First-principles data

With r2SCAN, we obtain for CuPtSn₈ (C222) a volume of 24.0 Å3/atom.

With TM, we obtain for CsRbV₂N₄ (F4̄3m) an E_f of -0.80 eV per atom.

Calculations on B₄PAsSb₂ (I4̄2m) (+1.5% (001) biaxial strain) with r2SCAN yield a theoretical bandgap of 0.78 eV.

With r2SCAN, we obtain for Mg4ZnCdSe6 (C2/m) a volume of 20.7 Å3/atom.

Calculations on Cu₂HfP₂ (P3̄m1) (pressurized to 2 GPa) with HSE06 yield a N(E) within ~0.2 eV of EF of 0.076 states/eV per atom.

With r2SCAN, we obtain for PdAu₂AgIn (P3m1) a calculated density of 12.27 g/cm3, an average nearest-neighbour interatomic distance of 2.742 angstrom, a lattice parameter a of 4.483 angstrom, a c-axis lattice parameter of 5.625 angstrom and an average Pd-site bond length (11 nearest neighbors) of 2.884 angstrom.

Calculations on Zn₄As₂IBr (I4̄) ((100) biaxial strain, ε∥ = +1.6%, ε⊥ = 0) with PBEsol yield a ΔE vs. the undeformed cell of 3.617 meV atom⁻¹ and a direction-averaged in-plane stress σip (positive for tension) of 1.371 GPa.

With r2SCAN, we obtain for Ga₂SiSe (I4̄2d) a static dielectric constant of 14.3.

With PBEsol, we obtain for Sc₂HfGaC (P4/mmm) a bulk modulus K of 124 GPa.

With PBEsol, we obtain for Ni₄ZnAs₃ (P6̄m2) a lowest optical phonon frequency at Γ (imaginary shown as negative) of 84.19 cm^-1.

With HSE06, we obtain for CsAs (Cmcm) (remark: doubtful) a mean Fermi velocity ⟨vF⟩ of 5.313 10⁵ m/s.

Calculations on BaWSe4 (I41/amd) (-2% biaxial strain in the (001) plane) with PBEsol yield a theoretical bandgap of 0.86 eV.

Calculations on HgZn₂CdTe₄ (Pm) with revPBE0 yield a theoretical direct band gap of 1.895 eV.

With HSE06, we obtain for Ba₂SrSnO (P4/mmm) a volume of 30.9 Å3/atom.

Calculations on PbSiO₄ (P222₁) with PBEsol yield a volume of 18.0 Å3/atom.

With PBEsol, we obtain for NaK₂I₃ (C2/m) a volume of 39.4 Å3/atom.

Calculations on Ca₂PdO₄ (Cmmm) with PBEsol yield a static dielectric constant of 10.6.

Calculations on Au₂Al (Fm3̄m) with r2SCAN-L yield a N(E) within ~0.2 eV of EF of 0.342 states/eV per atom and a mean Fermi velocity ⟨vF⟩ of 12.81 10⁵ m/s.

With r2SCAN+D3(BJ), we obtain for BaYF₅ (P4/mmm) (-0.75% (001) biaxial strain) a lowest optical phonon frequency at Γ (imaginary shown as negative) of 97.20 cm^-1, an orientationally averaged electronic relative permittivity εr,∞ of 2.562, a static refractive index n(0) averaged over directions of 1.601 and a birefringence (ne − no) of -0.023.

With PBEsol, we obtain for YWO4 (Cmmm) a θD from elastic constants of 448.5 K.

Calculations on AlP (I4mm) with SCAN yield a N(E) within ~0.2 eV of EF of 0.264 states/eV per atom and a mean Fermi velocity ⟨vF⟩ of 6.693 10⁵ m/s.

Calculations on WSCl₄ (P1̄) (pressurized to 2 GPa) with r2SCAN+D3(BJ) yield a maximum first-shell bond length around sulfur of 2.080 angstrom and a volumetric strain of -10.93 %.

Calculations on GeCu₂O₄ (Fddd) (-1% (110) biaxial strain) with PBEsol (remark: doubtful: it relaxed to a cell whose proportions differ from the given one's by over 8%) yield a max. atomic spin moment ms of 0.567 μB, a ΔE vs. the undeformed cell of 0.986 meV atom⁻¹ and a direction-averaged in-plane stress σip (positive for tension) of -1.441 GPa. When unstrained GeCu2O4 (I41/amd) is measured, the ordered moment is 0.89 μB (for Cu, 2 K, neutron powder diffraction).

With r2SCAN, we obtain for PbSnSSe (R3m) (remark: doubtful: the gap is so narrow that the bands may be crossed or inverted) a theoretical direct band gap of 0.104 eV.

Calculations on MgTaNi₂ (P4/mmm) with r2SCAN yield an E_f of -0.17 eV per atom.

With HSE06, we obtain for GaAlSb2 (Pmc21) (remark: doubtful: it includes the strain energy of another functional's geometry) an E_f of -0.26 eV per atom.

With PET-OMAD-S (machine-learned potential), we obtain for CsAgTe (P6̄m2) (remark: without LO-TO splitting) a highest phonon wavenumber at q = 0 (without LO–TO splitting) of 139 cm^-1.

With HSE06, we obtain for Ga₃AlBSb₅ (R3m) (remark: doubtful: it includes the strain energy of another functional's geometry) an E_f of -0.03 eV per atom.

With PBEsol, we obtain for RaB₂H₆ (R3m) an elastic constant C13 of 13.92 GPa, an elastic constant C33 of 19.53 GPa, an elastic constant C44 of 10.33 GPa, a ν (Hill average) of 0.346, an aggregate compressional wave velocity VP of 2.821 km/s and a transverse elastic wave velocity in the polycrystal of 1.369 km/s.

With SG4, we obtain for BaAsF (Cmcm) (+1% (001) biaxial strain) a ΔE vs. the undeformed cell of 1.130 meV atom⁻¹ and a direction-averaged in-plane stress σip (positive for tension) of 0.986 GPa.

With PBEsol, we obtain for Sc₃FeRh₂ (P4/mmm) a N(E) within ~0.2 eV of EF of 0.744 states/eV per atom, a spin polarisation of the electronic states near the Fermi level of -29.99 %, a Voigt–Reuss–Hill shear modulus of 59.42 GPa, a Hill-averaged Young's modulus of 156.4 GPa, an elastic constant C11 of 235.4 GPa and an elastic constant C12 of 100.1 GPa.

Calculations on Ca₂PtZn (Amm2) with HSE06 yield a bulk modulus K of 44 GPa.